| compound | space group | system | functional | result | measured |
|---|---|---|---|---|---|
| 6H-Ba₄Ta₂O₉ | P6₃/m, #176 | - | r2SCAN meta-GGA | a 6.095 angstrom; unit-cell edge length c 16.53 angstrom; D_calc 6.590 g/cc; mean NN distance 2.153 angstrom | a = 6.189, c = 16.128 Å (diffraction) |
| MnFe | P6̄m2, #187 | - | r2SCAN meta-GGA | a 2.449 angstrom; unit-cell edge length c 3.897 angstrom; D_calc 9.089 g/cc; mean NN distance 2.407 angstrom | - |
| NaGaGeSeS₃ | P1, #1 | - | r2SCAN meta-GGA | a 6.152 angstrom; unit-cell parameter b 6.190 angstrom; unit-cell edge length c 6.313 angstrom; D_calc 3.217 g/cc; mean NN distance 2.326 angstrom | - |
| NiAs-type IrSn | - | - | r2SCAN meta-GGA | a 3.993 angstrom; unit-cell edge length c 5.642 angstrom; D_calc 13.25 g/cc; mean NN distance 2.703 angstrom | a = 3.988, c = 5.567 Å (NiAs type) |
| B4P2AsSb | Pmm2 | - | r2SCAN meta-GGA | a 3.368 angstrom; unit-cell parameter b 6.745 angstrom; unit-cell edge length c 4.794 angstrom; D_calc 4.603 g/cc; mean NN distance 2.031 angstrom; minimum first-shell coordination distance d_min of P 1.992 angstrom | - |
| BeZnS₂ | P4̄m2, #115 | +1.5% strain applied along the [001] axis | r2SCAN meta-GGA | a 3.592 angstrom; unit-cell edge length c 5.263 angstrom; D_calc 3.388 g/cc; mean NN distance 2.187 angstrom; minimum first-shell coordination distance d_min of Be 2.146 angstrom; longest Be bond length in the first coordination shell 2.146 angstrom | - |
| Zr₄ZnGa | I422, #97 | - | r2SCAN meta-GGA | a 6.911 angstrom; unit-cell edge length c 5.058 angstrom; D_calc 6.873 g/cc; mean NN distance 2.784 angstrom | - |
| Cu₂CoCrO₄ | C2/m, #12 | - | DFT (PBEsol) | a 4.890 angstrom; unit-cell parameter b 2.887 angstrom; unit-cell edge length c 11.36 angstrom; D_calc 6.253 g/cc; mean NN distance 1.856 angstrom; lattice parameter β (conventional cell) 90.31 deg | - |
| B1 lithium bromide | - | - | DFT (PBEsol) | a 5.410 angstrom; D_calc 3.643 g/cc; mean NN distance 2.705 angstrom; average distance between Li and its 6 nearest neighbours 2.705 angstrom | a = 5.5 Å (rock-salt, powder X-ray diffraction), density = 3.47 g/cm³ (rock salt, 295 K, X-ray density) |
| In₄GaAsSb₄ | R3m, #160 | at a pressure of 3 GPa | r2SCAN meta-GGA | a 4.431 angstrom; unit-cell edge length c 54.40 angstrom; D_calc 5.877 g/cc; mean NN distance 2.677 angstrom; minimum first-shell coordination distance d_min of As 2.604 angstrom; longest As bond length in the first coordination shell 2.669 angstrom | - |
| Co₂PdPt₅ | I4/mmm, #139 | -1.2% strain applied along the [001] axis | r2SCAN meta-GGA | a 5.489 angstrom; unit-cell edge length c 7.643 angstrom; D_calc 17.30 g/cc; mean NN distance 2.724 angstrom; minimum first-shell coordination distance d_min of Pt 2.724 angstrom; longest Pt bond length in the first coordination shell 2.745 angstrom | - |
| GePTe3 | R-3 | - | rVV10 | a 7.086 angstrom; D_calc 5.230 g/cc; mean NN distance 2.622 angstrom; minimum first-shell coordination distance d_min of Te 2.665 angstrom | - |
| Ca₅B₃O₉F | Cm, #8 | +1.5% strain applied along the [010] axis | r2SCAN meta-GGA | a 8.084 angstrom; unit-cell parameter b 16.28 angstrom; unit-cell edge length c 3.522 angstrom; D_calc 2.886 g/cc; mean NN distance 1.688 angstrom; minimum first-shell coordination distance d_min of F 2.356 angstrom | Ca5B3O9F (Cm): a = 8.129, b = 16.051, c = 3.539 Å (diffraction structure determination, on the paper's own axes) |
| ZrCoZnIn | F-43m | - | r2SCAN meta-GGA | a 6.367 angstrom; D_calc 8.501 g/cc; mean NN distance 2.757 angstrom; average distance between Zr and its 8 nearest neighbours 2.757 angstrom | - |
| Co₃Ga | I4/mmm, #139 | - | DFT (PBEsol) | a 3.966 angstrom; unit-cell edge length c 5.615 angstrom; D_calc 9.268 g/cc; mean NN distance 2.430 angstrom; average distance between Ga and its 8 nearest neighbours 2.430 angstrom | - |
| GdTaO4 | P2/c | +1% biaxial strain in the (001) plane | DFT (PBEsol) | a 5.200 angstrom; unit-cell parameter b 5.528 angstrom; unit-cell edge length c 5.294 angstrom; D_calc 8.842 g/cc; mean NN distance 1.985 angstrom; minimum first-shell coordination distance d_min of Gd 2.300 angstrom | GdTaO4 (P2/c): a = 5.17 Å (on the paper's own axes) |
| Mg2CdZnTe4 | Cm | -0.75% uniaxial strain along [010] | r2SCAN meta-GGA | a 16.81 angstrom; unit-cell parameter b 4.486 angstrom; unit-cell edge length c 7.855 angstrom; D_calc 4.672 g/cc; mean NN distance 2.729 angstrom; minimum first-shell coordination distance d_min of Te 2.672 angstrom | - |
| Eu2O2S | P-3m1 | - | DFT (PBEsol) | a 3.840 angstrom; unit-cell edge length c 6.638 angstrom; D_calc 7.210 g/cc; mean NN distance 2.413 angstrom; average distance between S and its 6 nearest neighbours 2.895 angstrom | a = 3.872 Å (powder XRD), density = 7.04 g/cm³ (hexagonal) |
| AgCuZn2 | I4/mmm | - | r2SCAN meta-GGA | a 3.938 angstrom; unit-cell edge length c 7.247 angstrom; D_calc 8.928 g/cc; mean NN distance 2.676 angstrom | - |
| Mg2STe | P3m1 | -3% uniaxial strain along [0001] | HSE06 hybrid DFT | a 4.329 angstrom; unit-cell edge length c 13.56 angstrom; D_calc 3.143 g/cc; mean NN distance 2.544 angstrom; minimum first-shell coordination distance d_min of Mg 2.404 angstrom; longest Mg bond length in the first coordination shell 2.784 angstrom | - |
| TiMo₅IrAg | Pmm2, #25 | - | DFT (PBEsol) | a 4.964 angstrom; unit-cell parameter b 4.988 angstrom; unit-cell edge length c 4.947 angstrom; D_calc 11.22 g/cc; mean NN distance 2.505 angstrom | - |
| K4IClBr2 | I-4 | - | DFT (PBEsol) | a 7.458 angstrom; D_calc 2.010 g/cc; mean NN distance 3.105 angstrom; minimum first-shell coordination distance d_min of Br 3.153 angstrom; longest Br bond length in the first coordination shell 3.184 angstrom | - |
| RbScO₂ | P4/nmm, #129 | - | r2SCAN meta-GGA | a 4.021 angstrom; unit-cell edge length c 8.733 angstrom; D_calc 3.821 g/cc; mean NN distance 2.194 angstrom | - |
| In₂Ga₃P₃As₂ | R3m, #160 | - | r2SCAN meta-GGA | a 4.039 angstrom; unit-cell edge length c 49.75 angstrom; D_calc 4.831 g/cc; mean NN distance 2.429 angstrom; minimum first-shell coordination distance d_min of As 2.436 angstrom; longest As bond length in the first coordination shell 2.637 angstrom | - |
| Rb₂Cu₂HfS₄ | C222, #21 | - | HSE06 hybrid DFT | a 5.768 angstrom; unit-cell parameter b 13.51 angstrom; unit-cell edge length c 5.766 angstrom; D_calc 4.470 g/cc; mean NN distance 2.642 angstrom; minimum first-shell coordination distance d_min of Hf 2.379 angstrom | - |
| BaSrMg₄Ag₆ | P6/mmm, #191 | - | r2SCAN meta-GGA | a 6.037 angstrom; unit-cell edge length c 8.882 angstrom; D_calc 5.742 g/cc; mean NN distance 2.926 angstrom; minimum first-shell coordination distance d_min of Mg 2.808 angstrom; longest Mg bond length in the first coordination shell 2.838 angstrom | - |
| Nb9Fe2Ru | C2/m | +2% biaxial strain in the (001) plane | r2SCAN meta-GGA | a 9.216 angstrom; unit-cell parameter b 6.501 angstrom; unit-cell edge length c 7.009 angstrom; D_calc 8.780 g/cc; mean NN distance 2.727 angstrom; minimum first-shell coordination distance d_min of Ru 2.768 angstrom | - |
| LaYSbO₂ | I4mm, #107 | - | r2SCAN meta-GGA | a 3.942 angstrom; unit-cell edge length c 13.70 angstrom; D_calc 5.952 g/cc; mean NN distance 2.524 angstrom | - |
| AlBN₂ | P3m1, #156 | -1% biaxial strain parallel to (0001) | r2SCAN meta-GGA | a 2.829 angstrom; unit-cell edge length c 4.664 angstrom; D_calc 3.381 g/cc; mean NN distance 1.636 angstrom; minimum first-shell coordination distance d_min of Al 1.787 angstrom; longest Al bond length in the first coordination shell 1.882 angstrom | - |
| yttrium(III) selenide | C2/m, #12 | +1.5% biaxial strain parallel to (001) | HSE06 hybrid DFT | a 7.202 angstrom; unit-cell parameter b 12.46 angstrom; unit-cell edge length c 6.984 angstrom; D_calc 4.678 g/cc; mean NN distance 2.846 angstrom; minimum first-shell coordination distance d_min of Y 2.841 angstrom | unstrained Y2Se3 (Fddd): density = 5.13 g/cm³ |
| Hf2TiPt9 | P-3m1 | -2.25% biaxial strain in the (0001) plane | r2SCAN meta-GGA | a 5.504 angstrom; unit-cell edge length c 7.001 angstrom; D_calc 19.54 g/cc; mean NN distance 2.743 angstrom; minimum first-shell coordination distance d_min of Hf 2.752 angstrom; longest Hf bond length in the first coordination shell 2.837 angstrom | - |
| Ti₂Mo₂Se₅Te₃ | P3m1, #156 | - | r²SCAN+rVV10 | a 3.478 angstrom; unit-cell edge length c 26.78 angstrom; D_calc 6.306 g/cc; mean NN distance 2.595 angstrom; minimum first-shell coordination distance d_min of Mo 2.556 angstrom; longest Mo bond length in the first coordination shell 2.720 angstrom | - |